DFT results

When the point defect Cr_Ta in rhombohedral Ba2LaTaO6 in R-3 (1 in 4) is calculated with DSH, the calculated energy gap between occupied and unoccupied states is 2.906 eV, the total spin moment per cell is 1 μ_B and the highest spin magnetic moment among all atomic sites is 1.357 μ_B.
When tetragonal Sc4SbTe3(100) in I4/mmm (8.7 Å film) is calculated with DFT (PBEsol), the electron work function is 3.37 eV.
We ran PET-OMat-S (machine-learned potential) on the neutral point defect Zn_Mg in tetragonal MgAg5Zn2 in I4/mcm (32-atom cell, from the pure elements) and found that its E_f is 0.35 eV.
We ran DFT (PBEsol) on orthorhombic Zn3STe2 in Imm2 and found that its elastic Debye temperature θ_D is 254.8 K.
We ran HISS on tetragonal ordered Hf0.8Ti0.2Zn(101) in P4/mmm (9.5 Å film) and found that its electron work function is 4.01 eV.
We ran r2SCAN meta-GGA on the (110) surface of Pt2Pd in I4/mmm (7.8 Å film) and found that its average distance from each atom to its closest neighbor is 2.727 Å, its film thickness t from the outermost nuclear positions is 5.973 Å and its shortest interatomic distance d_min is 2.708 Å.
When hexagonal Ti3Pt3Ge2Si in P-62m is calculated with DFT (PBEsol), the V/N is 15.1 Å^3/atom.
We ran r2SCAN meta-GGA on monoclinic ordered Sc0.5Ga0.5N(010) in Cm (6.7 Å film) and found that its ionization potential (IP) is 4.40 eV.
We ran DFT (PBEsol) on tetragonal ordered Hf0.75Zr0.25Fe(110) in P4/mmm (6.6 Å film) and found that its total magnetic moment per atom is 0.30 μB/atom.
We ran DFT-LDA on trigonal La3In2Ga in P-3m1 (remark: doubtful: it includes the strain energy of another functional's geometry) and found that its enthalpy of formation is -0.50 eV/atom.
When monoclinic Sn6S2SeTe3 in C2/m is calculated with DFT (PBEsol), the V/N is 27.6 Å^3/atom.
When tetragonal ZrNbN(101) in P4/nmm (9.1 Å film) is calculated with optB86b-vdW, the electron work function is 4.06 eV.
We ran r2SCAN meta-GGA on orthorhombic Al6S2OSe6 in Imm2 and found that its V/N is 23.9 Å^3/atom.
We ran DFT (PBEsol) on Sc4SiTe3 in I4/mmm and found that its D(E) averaged from about 0.2 eV below to about 0.2 eV above E_F is 0.462 states/eV per atom, its isotropic shear modulus μ (Hill approximation) is 40.42 GPa, its E_Hill is 102.1 GPa, its C11 is 184.0 GPa, its C12 is 21.46 GPa and its C13 is 23.92 GPa.
We ran HISS on orthorhombic CaW2B6 in Immm and found that its D(E) averaged from about 0.4 eV below to about 0.4 eV above E_F is 0.224 states/eV per atom.
When monoclinic Au8Ag3(100) in C2/m (13.2 Å film) is calculated with r2SCAN meta-GGA, the average distance from each atom to its closest neighbor is 2.846 Å, the film thickness t from the outermost nuclear positions is 12.47 Å and the shortest interatomic distance d_min is 2.771 Å.
We ran r2SCAN meta-GGA on the point defect Ag_Pt (next to 8 Ni and 4 Pt) in monoclinic Co2Pt5Ni5 in C2/m (1 in 15) and found that its substitution energy E_sub is 0.85 eV.
When triclinic AgZnGaSe3 in P1 is calculated with HSE06 hybrid DFT, the bulk modulus B_0 is 57 GPa.
When hexagonal Nb4GaC2P(11-20) in P-6m2 (6.4 Å film) is calculated with HSE06 hybrid DFT, the calculated bandgap energy is 0.00 eV.
When the (100) surface of La2Zn2In in P4/mbm (10.8 Å film) is calculated with AM05, the D(E) averaged from about 0.2 eV below to about 0.2 eV above E_F is 0.872 states/eV per atom.
When the point defect Bi_Se in trigonal ordered GeS0.5Se0.5 in P3m1 (1 in 9) is calculated with rVV10, the D(E) averaged from about 0.4 eV below to about 0.4 eV above E_F is 0.148 states/eV per atom.
When tetragonal Pt(110) in I4/mmm (16.6 Å film) is calculated with OFR2, the electron work function is 5.54 eV. As measured, Pt (Fm-3m) has a work function of 5.4 eV ((110) face).
When the neutral point defect Mn_Pt (site 4 of 5) in tetragonal HfMn3Pt12 in P4/mmm (32-atom cell, from the pure elements) is calculated with r2SCAN+rVV10 (remark: doubtful: it includes the strain energy of another functional's geometry), the E_f is -0.10 eV.
When rhombohedral AgCu in R-3m is calculated with PET-OMat-S (machine-learned potential), the C44 is 22.84 GPa and the Voigt-Reuss-Hill Poisson ratio ν_VRH is 0.378.
We ran DFT (PBEsol) on a thin film exposing the (001) face of RhNbO4 (about 13 Å thick (on the ordered crystal's own axes)) and found that its unit cell dimension a is 4.479 Å, its b lattice parameter is 5.686 Å, its average distance from each atom to its closest neighbor is 1.930 Å and its thickness between the outermost atoms is 12.03 Å.
When Sr2N2F in C2/c is calculated with DFT (PBEsol), the V/N is 17.4 Å^3/atom.
We ran DFT-LDA on the point defect Hf_Zr in tetragonal ZrIrPtZn in I-4m2 (1 in 8) and found that its D(E) averaged from about 0.4 eV below to about 0.4 eV above E_F is 0.312 states/eV per atom.
When monoclinic CuAg5As2S8 in C2 is calculated with DFT (PBEsol), the V/N is 21.1 Å^3/atom.
We ran PET-OMat-S (machine-learned potential) on Ni substituting for Pt in Ba2PtZn2 in C2/m (1 in 6) and found that its substitution energy E_sub is 1.70 eV.
When a 2D form of orthorhombic MgTeMoO6 in P2_12_12 (1 layer) is calculated with r2SCAN meta-GGA, the EA is 4.74 eV.
When the point defect Ti_Y in tetragonal Y4SiSb2 in I-42d (1 in 16) is calculated with r2SCAN+D3(BJ) (remark: doubtful: it includes the strain energy of another functional's geometry), the substitution energy E_sub is 1.25 eV.
When the neutral point defect V_Ca (next to 5 Al and 2 Si) in orthorhombic Ca4Al3Si in Pmm2 (32-atom cell) is calculated with HISS, the D(E) averaged from about 0.4 eV below to about 0.4 eV above E_F is 0.437 states/eV per atom.